Formula & Symmetry & Case & Functional & Remark & Result & measured \\
\hline
L21 Ni2MnSn & - & - & PBE & - & volume 13.9 Å³/atom & volume 13.85 Å³/atom (diffraction) \\
KGaSnO4 & P63 & - & LDA & - & energy of formation -1.94 eV/atom & - \\
Zn2PBr & R3m & under biaxial strain of -1% in the (0001) plane & r2SCAN+rVV10 & - & theoretical band gap 0.23 eV & - \\
Sc4In3YN8 & Pm & - & revTPSS & doubtful & mean electron mass 0.40 m_e & - \\
gallium(II) telluride & - & two-dimensional structure, biaxial strain ε∥ = +1% & PBE0@PBE & - & ionization energy 5.69 eV & - \\
hafnium diselenide & Fm-3m & - & PBEsol & doubtful & density of states within about 0.2 eV of the Fermi level 0.298 states/eV per atom; mean Fermi velocity 5.577 10⁵ m/s & - \\
PtTe & R-3m & under biaxial strain of +1% in the (0001) plane & rev-vdW-DF2 & - & density of states within about 0.2 eV of the Fermi level 0.494 states/eV per atom; mean Fermi velocity 7.662 10⁵ m/s; energy relative to the unstrained cell 2.191 meV/atom; mean in-plane stress, positive in tension 1.466 GPa & - \\
W3N8 & Cmmm & - & PET-OMAD-S (machine-learned potential) & - & lowest optical phonon at the zone centre (negative if imaginary) -238.7 cm⁻¹ & - \\